cubic BaTiO3 in Pm-3m by r2SCAN+rVV10 -> calculated band-gap energy 2.19 eV [lab value: band gap 3.41 eV (thermal gap from high-temperature equilibrium conductivity (above 600 C), conductivity minimum vs PO2)]
rutile GeO2, +1.6% isotropic strain within the (001) plane by PBE+D3(BJ) -> calculated band-gap energy 1.66 eV [lab value: unstrained GeO2 (rutile, P42/mnm): band gap 4.68 eV (10 K, optical absorption)]
Sr2TiRuO6 in I4/m by DFT-PBE -> lattice parameter a 5.573 angstrom, unit cell dimension c 7.921 angstrom, mass per unit volume 5.673 g cm⁻³, nearest-neighbor distance averaged over all atoms 2.111 angstrom, shortest O–neighbor distance in the first coordination shell 1.967 angstrom, longest O bond length in the first coordination shell 1.991 angstrom
Ta3Co3GeSi2 in P-6 by DFT (LDA) -> mass per unit volume 12.05 g cm⁻³, nearest-neighbor distance averaged over all atoms 2.408 angstrom, lattice parameter a 6.115 angstrom, unit cell dimension c 3.609 angstrom, Ta-site bond length averaged over the 15 nearest neighbours 2.835 angstrom
Al2BN3, sheet, +1% biaxial strain in its plane by DFT-PBE -> conduction band minimum below the vacuum level 2.17 eV
CdHgSe2 in R3m by DFT-r2SCAN -> formation energy -0.49 eV per atom
CoPd in Cmmm, -1% uniaxial deformation along [001] by MACE-MPA-0 (machine-learned potential) -> E_strain 0.440 meV atom⁻¹, uniaxial tensile stress (negative in compression) -1.058 GPa
PdNi2 in Immm, spins alternating (110) planes by DFT-PBE -> mass per unit volume 9.953 g cm⁻³, nearest-neighbor distance averaged over all atoms 2.549 angstrom
GeTiO4 in F-43m by AM05 -> calculated smallest direct gap 4.457 eV
NiAs in P63/mmc, on the lattice of MnAs by rVV10 -> net magnetization 0.00 μ_B/atom
BiSeBr in Pnma by rVV10 -> cell volume per atom 30.7 Å³/atom
delafossite CuRhO2, +3.6% isotropic strain within the (0001) plane by GW (G0W0 from PBE) -> calculated band-gap energy 1.34 eV [lab value: unstrained CuRhO2 (3-layer polytype, R-3m): band gap 1.9 eV (powder, absorption edge in diffuse reflectance)]
SnSi3O8 in Immm by DFT-PBE -> lattice parameter a 5.688 angstrom, lattice parameter b 6.116 angstrom, unit cell dimension c 6.329 angstrom, mass per unit volume 4.992 g cm⁻³, nearest-neighbor distance averaged over all atoms 1.813 angstrom, shortest O–neighbor distance in the first coordination shell 1.768 angstrom
FeCo2Pd in P4mm by PET-OMat-S (machine-learned potential) -> frequency of the lowest Γ-point optical mode (negative values denote imaginary frequencies) 108.0 cm^-1
Y2ScAlO6 in I4/m by DFT-PBEsol -> electron effective mass 0.81 m_0
In7AlAs6Sb2 in Pm by PBEsol+D3 (remark: doubtful: it includes the strain energy of another functional's geometry) -> formation energy -0.16 eV per atom
Mg2CdZnO4 in P4/mmm by DFT-r2SCAN -> electron effective mass 0.24 m_0
AlBBi2 in R3m, pressure: 3 GPa by DFT-r2SCAN -> density of states within about 0.2 eV of the Fermi energy 0.095 states/eV per atom
Zr4Mo2ON in P-3m1 by DFT-PBE -> cell volume per atom 16.1 Å³/atom
Bi2FeAlO6 in R-3, -2% isotropic strain within the (0001) plane by SevenNet-l3i5 (machine-learned potential) -> cell volume per atom 11.4 Å³/atom
YGdO3 in P3m1, +2% uniaxial deformation along [1-100], cell otherwise fixed by DFT-PBEsol -> calculated band-gap energy 3.26 eV
Pb2TiSnO6 in P4/mmm by SevenNet-l3i5+D3(BJ) (machine-learned potential) -> elastic stiffness c44 79.31 GPa, Poisson's ratio (Hill) 0.274, speed of sound (longitudinal, polycrystalline) 5.634 km/s, v_t (polycrystal) 3.142 km/s, θ_D^el 442.6 K
InAlO3 in P63/mmc, +2% biaxial strain in the (10-10) plane, other dimensions held by DFT-r2SCAN -> frequency of the lowest Γ-point optical mode (negative values denote imaginary frequencies) 92.12 cm^-1
BaSnF4 in P21 by DFT-PBE -> cell volume per atom 19.8 Å³/atom
rhodochrosite (MnCO3) in R-3c, spins ferromagnetic by DFT-PBE -> net magnetization 1.00 μ_B/atom
W3MoSi8 in C2/m by DFT-PBE -> formation energy -0.33 eV per atom
C11Si in Cm by rev-vdW-DF2 -> calculated smallest direct gap 2.524 eV
ThGa2 in P6/mmm, biaxially strained by +1.5% in the (0001) plane, cell otherwise fixed by DFT-PBEsol (remark: without LO-TO splitting) -> maximum zone-center phonon frequency (no LO-TO splitting) 248 cm^-1
WSeTe in P-3m1, ordered P-3m1 structure with 25% unlike-atom pairs by DFT-PBE (remark: doubtful: it includes the strain energy of another functional's geometry) -> ΔE relative to the P63mc configuration 3.930 meV atom⁻¹
MoTiCN in P4/mmm by DFT (LDA) -> cell volume per atom 9.6 Å³/atom
Li2HfWO6 in C2, -1.6% uniaxial strain along [001] by CHGNet 0.3.0 (machine-learned potential) -> cell volume per atom 12.5 Å³/atom
GeSiO4 in P21, -1.5% biaxial strain in the (001) plane by HSE06@PBE -> calculated smallest direct gap 5.940 eV